DFT results

1. monoclinic MnNbSi2 in P21, [010] axis strained uniaxially by +0.8%: GGA-PBEsol lattice parameter along the a axis 4.738 angstrom, b lattice parameter 4.844 angstrom, c-axis lattice parameter 4.763 angstrom, ρ 6.202 g/cm³, average nearest-neighbor distance 2.385 angstrom, shortest Mn nearest-neighbour distance 2.289 angstrom
2. Ti2C in Fd-3m, +3% biaxial strain in the (001) plane: GFN1-xTB (tight binding) volume 13.0 Å³ per atom
3. IrPd2NiGe2 in P-4m2: GGA-PBE ΔEf -0.39 eV per atom
4. cubic Fe3RhN in Pm-3m: HSE03 theoretical E_gap 0.00 eV
5. monoclinic PtCo2NiSi4 in Pm: PET-OMat-S (machine-learned potential) shear modulus (VRH average) 76.44 GPa, aggregate Young's modulus Y (VRH) 200.7 GPa
6. wurtzite GaP, biaxially strained by +3% in the (11-20) plane: GFN1-xTB (tight binding) volume 23.5 Å³ per atom; vs measured: unstrained GaP (F-43m): volume 20.24 Å³/atom (diffraction)
7. ZrSe2, two-dimensional structure: GGA-PBEsol ionisation energy 5.53 eV
8. ZrS2, two-dimensional structure: HSE06@PBE theoretical direct band gap 2.896 eV
9. monoclinic SiGe in Cm, [010] axis strained uniaxially by +2.4%: GGA-PBEsol (remark: doubtful: the gap is so narrow that the bands may be inverted) hole effective mass mh* harmonically averaged over directions 0.133 m₀
10. trigonal Ti3Nb3Al2C4 in P-3m1: SevenNet-l3i5 (machine-learned potential) bulk modulus 177 GPa
11. Zn7S4Se3 in R3m, -2.4% biaxial strain in the (0001) plane: GGA-PBEsol volume 19.9 Å³ per atom
12. tetragonal AlNi in P4/mmm, with the lattice vectors of AlCu: r²SCAN bulk modulus 110 GPa; vs measured: unstrained AlNi (Pm-3m): bulk modulus 166 GPa
13. hexagonal InSn in P63/mmc: r²SCAN elastic stiffness constant C13 39.50 GPa, elastic stiffness constant C33 65.41 GPa, elastic stiffness constant C44 12.75 GPa, νH 0.390, aggregate compressional wave velocity VP 2.989 km s⁻¹, polycrystalline transverse sound velocity 1.270 km s⁻¹
14. rhombohedral LiYPCl in R3m, biaxially strained by +1.5% in the (0001) plane: LDA theoretical E_gap 1.89 eV
15. trigonal HfZrWN3 in P3m1: SevenNet-l3i5 (machine-learned potential) ΔEf -1.14 eV per atom
16. monoclinic MgZnO2 in Cm, at 3 GPa: PBE0 theoretical direct band gap 4.457 eV; vs measured: MgZnO2 (alloy, P63mc): band gap 4.5 eV (film)
17. hexagonal LiCl in P63mc, [0001] axis strained uniaxially by -0.8%: RPBE volume 22.6 Å³ per atom; vs measured: unstrained LiCl (Fm-3m): volume 17.00 Å³/atom (diffraction)
18. tetragonal Ni6SiS2 in I4mm: GGA-PBEsol ρ 6.964 g/cm³, average nearest-neighbor distance 2.249 angstrom, lattice parameter along the a axis 3.469 angstrom, c-axis lattice parameter 17.61 angstrom, mean first-shell distance at the S site 2.297 angstrom
19. Pt2Mo-type VNi2 in Immm, at 1.5 GPa: TPSS DOS near EF (about ±0.2 eV) 0.884 states/eV per atom, average electron speed at the Fermi level 3.397 10⁵ m/s
20. Ba2RuNbO6 in P4/mmm, +1% uniaxial strain along [110]: HSE03 magnetic moment 0.11 Bohr magnetons per atom
21. hexagonal LaNi2Zn in P63/mmc: WC (remark: doubtful: the average over energy may be far from the value at the Fermi level itself, and can even change the other way) DOS near EF (about ±0.4 eV) 0.624 states/eV per atom
22. cubic InGa in Pm-3m: PET-OMat-S (machine-learned potential) volume 23.6 Å³ per atom
23. orthorhombic Mn3Co2RuGe6 in Cmmm: GGA-PBEsol magnetic moment 0.46 Bohr magnetons per atom
24. spinel GeFe2O4, [111] axis strained uniaxially by -0.8%: GGA-PBE lattice parameter along the a axis 8.448 angstrom, ρ 5.472 g/cm³, average nearest-neighbor distance 1.894 angstrom, shortest O nearest-neighbour distance 1.802 angstrom, longest O bond length in the first coordination shell 1.802 angstrom, average Poisson strain 0.315 %; vs measured: unstrained GeFe2O4 (Fd-3m): a = 8.405 Å (8 K, synchrotron X-ray powder diffraction); unstrained GeFe2O4 (brunogeierite, Fd-3m): density 5.51 g/cm³ (calculated from X-ray cell)